First-principles data

Cd5HgS5Te [P3m1], at 4 GPa / r²SCAN / unit-cell edge length a: 4.160 Å / c: 20.37 Å / density: 5.715 g cm⁻³ / average nearest-neighbor distance: 2.525 Å / shortest bond length from S to its first coordination sphere: 2.482 Å / maximum distance from S to its first-shell neighbors: 2.534 Å
hexagonal zirconium(II) oxide [P-62m], +1.5% equibiaxial strain in (0001) / r²SCAN / unit-cell edge length a: 5.366 Å / c: 3.160 Å / density: 6.780 g cm⁻³ / average nearest-neighbor distance: 2.200 Å / shortest bond length from O to its first coordination sphere: 2.164 Å / maximum distance from O to its first-shell neighbors: 2.272 Å
monoclinic Al2 In1 P3 [C2/m], at 1 GPa / r²SCAN / unit-cell edge length a: 13.48 Å / unit-cell edge length b: 3.923 Å / c: 11.28 Å / density: 3.259 g cm⁻³ / average nearest-neighbor distance: 2.316 Å / shortest bond length from In to its first coordination sphere: 2.548 Å
orthorhombic Ag8 Ti5 V1 [Cmmm], -1.2% equibiaxial strain in (001) / GGA-PBEsol (remark: not the ground state) / unit-cell edge length a: 4.577 Å / unit-cell edge length b: 21.01 Å / c: 4.665 Å / density: 8.537 g cm⁻³ / average nearest-neighbor distance: 2.723 Å / shortest bond length from Ti to its first coordination sphere: 2.710 Å
Cr4ZrSe8 [P-3m1], +0.75% biaxial strain in the (0001) plane / GGA-PBEsol / unit-cell edge length a: 7.148 Å / c: 5.759 Å / density: 6.066 g cm⁻³ / average nearest-neighbor distance: 2.518 Å / shortest bond length from Zr to its first coordination sphere: 2.679 Å / maximum distance from Zr to its first-shell neighbors: 2.880 Å
trigonal Al5 B2 N8 Sc1 [P3m1] / HSE / unit-cell edge length a: 3.033 Å / c: 19.59 Å / density: 3.336 g cm⁻³ / average nearest-neighbor distance: 1.772 Å
K2TiBr4I2 [C2/m] / HSE / unit-cell edge length a: 13.33 Å / unit-cell edge length b: 7.543 Å / c: 7.788 Å / density: 3.554 g cm⁻³ / average nearest-neighbor distance: 2.769 Å / angle between the a and c axes of the conventional cell: 123.4 deg
rhombohedral Fe17 La2 [R-3m] / GGA-PBEsol / unit-cell edge length a: 8.356 Å / c: 12.17 Å / density: 8.306 g cm⁻³ / average nearest-neighbor distance: 2.443 Å
orthorhombic As2 Fe1 Pd1 Sr1 [F222] / GGA-PBEsol / unit-cell edge length a: 5.862 Å / unit-cell edge length b: 5.867 Å / c: 11.18 Å / density: 6.906 g cm⁻³ / average nearest-neighbor distance: 2.615 Å / shortest bond length from Sr to its first coordination sphere: 3.290 Å
orthorhombic Mg1 O5 Zn4 [Immm] / r²SCAN / unit-cell edge length a: 3.016 Å / unit-cell edge length b: 4.261 Å / c: 15.07 Å / density: 6.276 g cm⁻³ / average nearest-neighbor distance: 2.122 Å / shortest bond length from Zn to its first coordination sphere: 2.129 Å
SnPt2SeS2 [C2/m] / GGA-PBEsol / unit-cell edge length a: 13.25 Å / unit-cell edge length b: 7.117 Å / c: 5.088 Å / density: 9.042 g cm⁻³ / average nearest-neighbor distance: 2.452 Å / angle between the a and c axes of the conventional cell: 93.28 deg
Mg2CdZnTe4 [I-42m], -1% biaxial strain in the (001) plane / HSE / unit-cell edge length a: 6.347 Å / c: 25.89 Å / density: 4.691 g cm⁻³ / average nearest-neighbor distance: 2.720 Å / shortest bond length from Te to its first coordination sphere: 2.669 Å / maximum distance from Te to its first-shell neighbors: 2.825 Å
tetragonal Al2 Ba1 In6 [P4/mmm] / r²SCAN (remark: doubtful: the k-mesh, or the interpolation on it, may be too coarse) / unit-cell edge length a: 4.723 Å / c: 10.76 Å
orthorhombic C1 Nb3 Sn1 [Cmcm] / r²SCAN / unit-cell edge length a: 3.307 Å / unit-cell edge length b: 11.44 Å / c: 8.623 Å / density: 8.337 g cm⁻³ / average nearest-neighbor distance: 2.331 Å / shortest bond length from Nb to its first coordination sphere: 2.189 Å
orthorhombic Br1 C1 N1 [Pmmn], +0.8% equibiaxial strain in (010) / HSE06+D3 / unit-cell edge length a: 4.175 Å / unit-cell edge length b: 5.998 Å / c: 5.786 Å / density: 2.428 g cm⁻³ / average nearest-neighbor distance: 1.364 Å / shortest bond length from N to its first coordination sphere: 1.157 Å [experiment: unstrained Br1 C1 N1 (Pmmn): density 2.01 g/cm³ (291 K)]
tetragonal Cu3 V1 Zr2 [P4/mmm] / r²SCAN (remark: doubtful: the cells may be in different spin or electronic states, so their differences needn't come from the stated change) / unit-cell edge length a: 3.055 Å / c: 10.02 Å / mean bond length between the V site and its 8 nearest neighbours: 2.527 Å
monoclinic H4 O2 S1 Se1 Si2 [Pc], at 2 GPa / HSE06+D3 / unit-cell edge length a: 5.492 Å / unit-cell edge length b: 5.976 Å / c: 8.226 Å / density: 2.601 g cm⁻³ / average nearest-neighbor distance: 1.577 Å / shortest bond length from Si to its first coordination sphere: 1.458 Å
triclinic C6H5BrN2 [P-1] / HSE06+D3 / unit-cell edge length a: 6.482 Å / unit-cell edge length b: 7.751 Å / c: 8.178 Å / density: 1.755 g cm⁻³ / average nearest-neighbor distance: 1.182 Å / shortest bond length from Br to its first coordination sphere: 2.077 Å
Ba2Au4GaGe3 [P-4m2] / GGA-PBEsol / unit-cell edge length a: 4.573 Å / c: 10.52 Å / density: 10.19 g cm⁻³ / average nearest-neighbor distance: 2.796 Å
triclinic C12H12Br4CuN2 [P-1] / r2SCAN+D3(BJ) / unit-cell edge length a: 6.754 Å / unit-cell edge length b: 7.490 Å / c: 8.418 Å / density: 2.516 g cm⁻³ / average nearest-neighbor distance: 1.314 Å / shortest bond length from Cu to its first coordination sphere: 2.417 Å [experiment: a = 6.244, b = 7.459, c = 9.59 Å (single crystal, 120 K, single-crystal X-ray diffraction, on the paper's own axes)]
trigonal Ag2 As1 Ca1 P1 Sr1 [P-3m1], -1.5% equibiaxial strain in (0001) / HSE / unit-cell edge length a: 4.380 Å / c: 16.28 Å / density: 5.517 g cm⁻³ / average nearest-neighbor distance: 2.759 Å / shortest bond length from Sr to its first coordination sphere: 3.275 Å / maximum distance from Sr to its first-shell neighbors: 3.360 Å
orthorhombic Bi1 Ga2 Sr2 [Cmmm], +3% equibiaxial strain in (001) / r²SCAN / unit-cell edge length a: 4.440 Å / unit-cell edge length b: 15.37 Å / c: 4.437 Å / density: 5.745 g cm⁻³ / average nearest-neighbor distance: 3.031 Å / shortest bond length from Bi to its first coordination sphere: 3.226 Å
orthorhombic Mo1 Ta7 [Pmmm] / r²SCAN / unit-cell edge length a: 3.279 Å / unit-cell edge length b: 4.665 Å / c: 9.284 Å / density: 15.93 g cm⁻³ / average nearest-neighbor distance: 2.802 Å
La6Mn2InGaS14 [P3], spins ferromagnetic / HSE / unit-cell edge length a: 10.21 Å / c: 6.256 Å / density: 4.636 g cm⁻³ / average nearest-neighbor distance: 2.553 Å
Cd2ZnS2Se [P3m1], at 6 GPa / GGA-PBEsol / unit-cell edge length a: 3.924 Å / c: 9.875 Å / density: 5.464 g cm⁻³ / average nearest-neighbor distance: 2.392 Å / shortest bond length from Zn to its first coordination sphere: 2.343 Å / maximum distance from Zn to its first-shell neighbors: 2.373 Å
triclinic Au3 Cu1 Ir4 Ni2 Pt6 [P1] / r²SCAN / unit-cell edge length a: 4.734 Å / unit-cell edge length b: 5.490 Å / c: 9.953 Å / density: 19.19 g cm⁻³ / average nearest-neighbor distance: 2.640 Å / shortest bond length from Pt to its first coordination sphere: 2.626 Å
HfZrLiCuSn4 [Pmm2] / r²SCAN / unit-cell edge length a: 4.144 Å / unit-cell edge length b: 4.161 Å / c: 9.349 Å / density: 8.396 g cm⁻³ / average nearest-neighbor distance: 2.805 Å
orthorhombic Ir1 Mo1 O5 [Amm2], at 8 GPa / r²SCAN / unit-cell edge length a: 3.728 Å / unit-cell edge length b: 3.874 Å / c: 12.22 Å / density: 6.927 g cm⁻³ / average nearest-neighbor distance: 1.866 Å / shortest bond length from O to its first coordination sphere: 1.757 Å
α-cristobalite silicon(IV) oxide [P41212] / GGA-PBEsol / unit-cell edge length a: 5.046 Å / c: 7.036 Å / density: 2.227 g cm⁻³ / average nearest-neighbor distance: 1.620 Å [experiment: a = 4.97, c = 6.93 Å (α-cristobalite, 298 K), density 2.3 g/cm³ (cristobalite, listed as specific gravity)]
CrPd2O6 [C2/m], no spin / r2SCAN+rVV10 / unit-cell edge length a: 12.14 Å / unit-cell edge length b: 3.007 Å / c: 5.512 Å / density: 5.986 g cm⁻³ / average nearest-neighbor distance: 1.941 Å
monoclinic C1 Ge2 Ni2 Y2 [C2/m], at 4 GPa / r²SCAN / unit-cell edge length a: 10.61 Å / unit-cell edge length b: 3.908 Å / c: 6.738 Å / density: 6.836 g cm⁻³ / average nearest-neighbor distance: 2.161 Å / shortest bond length from Ge to its first coordination sphere: 2.322 Å
orthorhombic Cl2 Cr1 F1 [Immm] / r2SCAN+rVV10 / unit-cell edge length a: 3.379 Å / unit-cell edge length b: 3.834 Å / c: 11.51 Å / density: 3.161 g cm⁻³ / average nearest-neighbor distance: 2.128 Å / shortest bond length from Cr to its first coordination sphere: 1.917 Å